Calculated properties

r2SCAN predicts that KCaTa2O6 [Fm-3m] has an enthalpy of formation of -3.04 eV/atom.

r2SCAN+D3(BJ) gives C$_{10}$H$_{16}$N$_{2}$O$_{3}$Te$_{4}$ [C2/c, No. 15] an enthalpy of formation of -0.06 eV/atom.

optB88-vdW predicts that PbCaTe$_{2}$ [P4/mmm, No. 123] has an enthalpy of formation of -1.14 eV/atom.

r2SCAN gives PtCoFe [Pnma, No. 62] an enthalpy of formation of -0.13 eV/atom.

rVV10 gives GeSeTe [Immm] an enthalpy of formation of -0.07 eV/atom.

PBEsol predicts that In6PSb5 [Pmmm] has an enthalpy of formation of 0.10 eV/atom.

PET-OMat-S+D3(BJ) (machine-learned potential) gives Be$_{2}$Si$_{2}$P$_{3}$As [P1, No. 1] (ordered P1 structure with 58% unlike-atom pairs) an enthalpy of formation of -0.29 eV/atom.

SCAN gives InBPSb [P222$_{1}$, No. 17] (remark: doubtful: it includes the strain energy of another functional's geometry) an enthalpy of formation of 0.23 eV/atom.

SevenNet-l3i5 (machine-learned potential) predicts that VSi$_{2}$C$_{3}$ [Cmc2$_{1}$, No. 36] (ordered Cmc21 structure with 33% unlike-atom pairs) has an enthalpy of formation of -0.10 eV/atom.

PBEsol predicts that Cr$_{3}$Ti$_{4}$C$_{2}$N$_{5}$ [R3m, No. 160] has an enthalpy of formation of -1.10 eV/atom.

r2SCAN gives Mg2HgZn2Se5 [I-4m2] an enthalpy of formation of -0.96 eV/atom.

HSE06 gives Ba2La2O5 [P4/mmm] an enthalpy of formation of -2.98 eV/atom.

r2SCAN gives NiLuSi$_{2}$ [Cmcm, No. 63] an enthalpy of formation of -0.64 eV/atom.

HSE06 gives Zn$_{2}$CdMgTe$_{4}$ [I$\bar{4}$m2, No. 119] (remark: doubtful: it includes the strain energy of another functional's geometry) an enthalpy of formation of -0.44 eV/atom.

PBEsol gives ZnPbSe$_{2}$ [Pmc2$_{1}$, No. 26] an enthalpy of formation of -0.47 eV/atom.

HSE06 predicts that Pd$_{5}$Co [Amm2, No. 38] (remark: doubtful: it includes the strain energy of another functional's geometry) has an enthalpy of formation of -0.19 eV/atom.

WC gives AgZrGe [I4/mmm, No. 139] (remark: doubtful: it includes the strain energy of another functional's geometry) an enthalpy of formation of -0.55 eV/atom.

OFR2 gives GaAuHf [P$\bar{6}$2m, No. 189] an enthalpy of formation of -0.45 eV/atom.

MACE-MPA-0 (machine-learned potential) gives Pd$_{5}$Mo [Cmmm, No. 65] an enthalpy of formation of -0.07 eV/atom.

SevenNet-0 (machine-learned potential) predicts that NbO [P4/nmm, No. 129] has an enthalpy of formation of -1.80 eV/atom. When NbO (Pm-3m) is measured, the formation enthalpy is -2.17 eV/atom (298 K).

r2SCAN+D3(BJ) predicts that WO$_{2}$ [Fm$\bar{3}$m, No. 225] has an enthalpy of formation of -1.55 eV/atom. In the lab, WO2 (P21/c) shows a formation enthalpy of -589.9 kJ/mol.

PBEsol predicts that PbAlPd$_{2}$ [P2$_{1}$/c, No. 14] has an enthalpy of formation of -0.51 eV/atom.

rSCAN predicts that KFr$_{3}$Br$_{4}$ [Cmmm, No. 65] (remark: doubtful: it includes the strain energy of another functional's geometry) has an enthalpy of formation of -1.97 eV/atom.

PBEsol predicts that Hg2Cd2S2TeSe [P1] has an enthalpy of formation of -0.33 eV/atom.

RPA@r2SCAN predicts that Zn3CrO6 [R3] has an enthalpy of formation of -1.58 eV/atom.

MACE-MPA-0 (machine-learned potential) predicts that OsK$_{3}$S$_{4}$ [I4/mmm, No. 139] (remark: doubtful: it relaxed to a cell whose proportions differ from the given one's by over 8%) has an enthalpy of formation of -0.53 eV/atom.

PBEsol predicts that Mo$_{2}$Zr$_{3}$HfSi$_{4}$ [Imma, No. 74] has an enthalpy of formation of -0.86 eV/atom.

r2SCAN predicts that SrCaHf2O6 [I-42m] has an enthalpy of formation of -3.72 eV/atom.

LDA predicts that TaWS4 [P-6m2] (remark: doubtful: it includes the strain energy of another functional's geometry) has an enthalpy of formation of -1.11 eV/atom.

MACE-MPA-0 (machine-learned potential) gives Ni$_{3}$PtGe$_{4}$ [Pm, No. 6] an enthalpy of formation of -0.34 eV/atom.

SevenNet-0 (machine-learned potential) gives ScRu2GeSi [I4mm] an enthalpy of formation of -0.73 eV/atom.

HSE06 gives CoPO [P2$_{1}$3, No. 198] an enthalpy of formation of -1.04 eV/atom.